DFT results

1. SrBi2SnO6 (R3): GGA-PBEsol hole conductivity effective mass (directional harmonic mean) 7.553 m₀
2. SrAu2GeS2Se2 (P1): r²SCAN electron band mass 0.37 m₀
3. Al2CoNbNi2 (Pmma, #51): r²SCAN calculated electronic band gap 0.0 eV
4. B2 AgSc, -0.5% biaxial strain parallel to (001): GGA-PBEsol volume 19 A^3/atom [lab value: unstrained AgSc (Pm-3m): volume = 19.86 Å³/atom (diffraction)]
5. Ba4PtPd (C2/m): BEEF-vdW volume 47 A^3/atom
6. Fe4GaN2Zn (P-6m2, #187): PET-OMat-S (machine-learned potential) (remark: doubtful: it relaxed to a cell whose proportions differ from the given one's by over 8%) G_Hill 59.37 GPa, isotropic Young's modulus in the Voigt–Reuss–Hill (VRH) scheme 153.7 GPa, elastic stiffness coefficient c11 188.6 GPa, elastic stiffness coefficient c12 94.01 GPa, elastic stiffness coefficient c13 83.19 GPa, elastic stiffness coefficient c33 223.7 GPa
7. Fe3MnS4 (P-42m, #111): PBEsol+DMFT largest long-lived d-shell local moment in the paramagnetic state 0.888 μ_B, highest instantaneous on-site magnetic moment of the d electrons 2.014 μ_B, quasiparticle mass enhancement 1/Z 1.937
8. Mg2HgCdSe4 (P3m1): rSCAN calculated minimum direct band gap 1.075 eV
9. Cu4Sn2Sr (I4/mcm, #140): DFT-LDA calculated electronic band gap 0.0 eV
10. O3SrTa (Pm-3m, #221), same cell size and shape as SrVO3: r²SCAN density of states N(E) averaged over approximately EF ± 0.2 eV 0.184 states/eV per atom
11. S4Sc3 (I-43d, #220): r²SCAN (remark: doubtful: it includes the strain energy of another functional's geometry) E_form -2.0 eV atom⁻¹
12. GeSn3 (I-42d, #122): rMS-RPBEl volume 25 A^3/atom
13. Na2GaH5 (P4/mmm), on the lattice of Na2AlH5: HSE calculated electronic band gap 1.4 eV
14. Cs3F6Sc (Fm-3m, #225): MS2 (remark: doubtful: it includes the strain energy of another functional's geometry) E_form -3.3 eV atom⁻¹
15. C4H4N8 (P21/c), at 2 GPa: r2SCAN+D3(BJ) electron band mass 1.43 m₀
16. Al5Co3IrPt (P4mm, #99): r²SCAN mass per unit volume 9.387 g/cm^3, ⟨dNN⟩ 2.503 Å, a-axis length 2.846 Å, lattice parameter c 15.26 Å, average distance from the Co site to its 14 nearest neighbors 2.635 Å
17. Au2Se (Pn-3m, #224): r²SCAN elastic stiffness coefficient c44 2.72 GPa, Poisson's ratio (Voigt–Reuss–Hill average) 0.482, speed of sound (longitudinal, polycrystalline) 2.699 km/s, shear sound speed (polycrystalline) 0.509 km/s, Debye temperature from elastic constants 56.66 K
18. Pt2S3Se3Ta (Cm, #8): rev-vdW-DF2 density of states N(E) averaged over approximately EF ± 0.2 eV 0.487 states/eV per atom
19. BrCd2Cl3O4Pb4 (P1, #1): DFT-LDA calculated electronic band gap 2.2 eV
20. Ca4CoGa8Ni3 (Cm, #8): HSEsol calculated electronic band gap 0.0 eV
21. Ti2Cu3 (Cmcm): mBEEF density of states N(E) averaged over approximately EF ± 0.2 eV 0.556 states/eV per atom, degree of spin polarisation around EF 17.93 %, max. atomic spin moment ms 0.593 μ_B
22. Al3Cu2Ru (P-3m1, #164): PBEsol+DMFT largest long-lived d-shell local moment in the paramagnetic state 0.100 μ_B, highest instantaneous on-site magnetic moment of the d electrons 1.348 μ_B, quasiparticle mass enhancement 1/Z 1.075
23. C3In3Ti (P63/mmc, #194): PET-OMat-S (machine-learned potential) bulk modulus B 96 GPa
24. Br6LiOs (R-3m, #166), P = 1 GPa: HSE volume 34 A^3/atom
25. CdHgMg2Te4 (P3m1, #156), same cell size and shape as Mg2HgZnTe4: r²SCAN calculated electronic band gap 1.1 eV
26. CoNiPtSi3 (Pmm2, #25): mBEEF density of states N(E) averaged over approximately EF ± 0.2 eV 0.506 states/eV per atom
27. C3H3BrN2O3 (P21/m): LC-ωPBE calculated electronic band gap 9.6 eV
28. CoGaNiTa (F-43m, #216), same cell size and shape as TaCoNiAl: HSE calculated electronic band gap 0.0 eV
29. Cu3Ga2Pt2 (R3m, #160), -1.5% uniaxial deformation along [0001]: r²SCAN a-axis length 2.800 Å, lattice parameter c 42.64 Å, mass per unit volume 12.39 g/cm^3, ⟨dNN⟩ 2.575 Å, shortest bond length from Ga to its first coordination sphere 2.539 Å, longest Ga–neighbour distance in the first coordination sphere 2.800 Å
30. AuNb8 (I4/mmm, #139): GGA-PBEsol elastic stiffness coefficient c33 274.6 GPa, elastic stiffness coefficient c44 52.88 GPa, Poisson's ratio (Voigt–Reuss–Hill average) 0.372, speed of sound (longitudinal, polycrystalline) 5.125 km/s, shear sound speed (polycrystalline) 2.310 km/s, Debye temperature from elastic constants 298.9 K
31. Cr2GaNaO8 (C2/m, #12), +3.6% biaxial strain parallel to (100): PET-MAD-S 1.6+D3(BJ) (machine-learned potential) strain-induced change in total energy 12.08 meV atom⁻¹, average in-plane stress (σxx + σyy)/2 (tensile > 0) 3.933 GPa
32. C2ClNO (P-1, #2), P = 1.5 GPa: PET-OMAD-S+D3(BJ) (machine-learned potential) volume 15 A^3/atom